Relaxed structures from a DFT study of F on S's site in MoS2 (P63/mmc)

They can include metastable forms and reference structures, such as a clean host or a free molecule. Learned potentials proposed many of the starting structures, and made any amorphous part.

A periodic cell (FMo18S35, charge -1), relaxed in r2SCAN+rVV10 with forces of up to 0.22 eV/Å left:
54
Lattice="9.5196 0 0 4.7598 8.2442 0 0 0 12.4361" pbc="T T T"
S 1.596 0.919 1.561
S 4.769 0.917 1.565
S 7.941 0.919 1.563
S 3.184 3.668 1.564
S 6.354 3.666 1.566
S 9.528 3.665 1.56
S 4.766 6.414 1.565
S 7.943 6.415 1.565
S 11.114 6.415 1.566
Mo 3.176 1.831 3.117
Mo 6.352 1.829 3.119
Mo 9.524 1.83 3.115
Mo 4.764 4.578 3.122
Mo 7.938 4.577 3.117
Mo 11.111 4.576 3.116
Mo 6.35 7.327 3.117
Mo 9.524 7.326 3.12
Mo 12.696 7.33 3.12
S 1.594 0.92 4.671
S 4.767 0.918 4.673
S 7.944 0.921 4.675
S 3.18 3.665 4.673
S 6.359 3.665 4.674
S 9.528 3.663 4.672
S 4.769 6.417 4.674
S 7.941 6.413 4.671
S 11.114 6.412 4.674
S 6.324 1.83 7.74
S 12.68 7.296 7.741
F 9.205 1.606 7.765
S 3.125 1.869 7.753
S 7.998 4.527 7.785
S 11.109 4.514 7.76
S 4.769 4.581 7.775
S 9.499 7.311 7.75
S 6.337 7.396 7.781
Mo 7.936 0.908 9.247
Mo 4.758 0.914 9.292
Mo 3.183 3.67 9.333
Mo 6.375 3.656 9.302
Mo 4.768 6.436 9.302
Mo 7.933 6.41 9.328
Mo 11.107 6.409 9.3
Mo 1.61 0.972 9.364
Mo 9.582 3.673 9.388
S 6.372 1.802 10.835
S 9.501 1.822 10.833
S 9.519 7.328 10.845
S 12.686 7.358 10.84
S 3.196 1.817 10.885
S 4.79 4.593 10.861
S 7.944 4.579 10.882
S 11.118 4.609 10.897
S 6.355 7.348 10.872
